First-principles data

Calculations on lanthanum yttriate (R-3) (R-3 chemical order, 50% hetero-pairs) with SevenNet-l3i5+D3(BJ) (machine-learned potential) yield a volume of 16.0 Å³ per atom.
With HSEsol, we obtain for Co3NiAl2 (Cm) a computed band gap of 0.00 eV.
Calculations on Cd2HgMg2S4Se (C2) (C2 order with 50% unlike pairs) with DFT-PBEsol yield an energy relative to the Imm2 order of 4.268 meV/atom.
Calculations on Ca2Pb4Se3S3 (P2/m) with DFT (LDA) (remark: without LO-TO splitting) yield a highest zone-center phonon frequency of 244 cm⁻¹.
With EAM (force field), we obtain for AuCu5 (Pmmn) (+1.5% uniaxial strain along [001], other dimensions held) an energy relative to the unstrained cell of 2.353 meV/atom and a uniaxial stress, positive in tension of 3.889 GPa.
Calculations on SrCa3MgIn3 (R-3m) (R-3m chemical order, 25% hetero-pairs) with HSE03 yield a computed band gap of 0.00 eV.
With DFT-HSE06, we obtain for NaNbSe2 (P-6m2) a computed band gap of 0.84 eV.
Calculations on Zn2GeTiP4 (I-4) with SevenNet-0 (machine-learned potential) yield a shear modulus (Hill average) of 13.15 GPa, a Young's modulus (Hill average) of 36.86 GPa, an elastic constant C11 of 73.72 GPa, an elastic constant C12 of 56.61 GPa, an elastic constant C13 of 55.87 GPa and an elastic constant C33 of 80.17 GPa.
Calculations on Ti2CrPt9 (P4/mmm) (biaxial ε_∥ = -1%, (110) plane) with PBEsol+DMFT yield a largest lasting moment of a d shell in the paramagnet of 3.819 μB and a largest instantaneous moment of a d shell of 3.992 μB.
With DFT-HSE06, we obtain for Al2GeSe (I-42d) (-1.6% biaxial strain in the (001) plane) a strain normal to the (001) plane of 1.430 %.
Calculations on CaSnN2 (P4/nmm) (lattice fixed to that of CaZrN2) with DFT (LDA) yield a computed smallest direct gap of 1.107 eV. When unstrained CaSnN2 (R-3m) is measured, the band gap is 2.3 eV (UV-vis diffuse reflectance).
With DFT-HSE06, we obtain for MgAl2Se2S2 (C2) a formation energy of -1.21 eV per atom.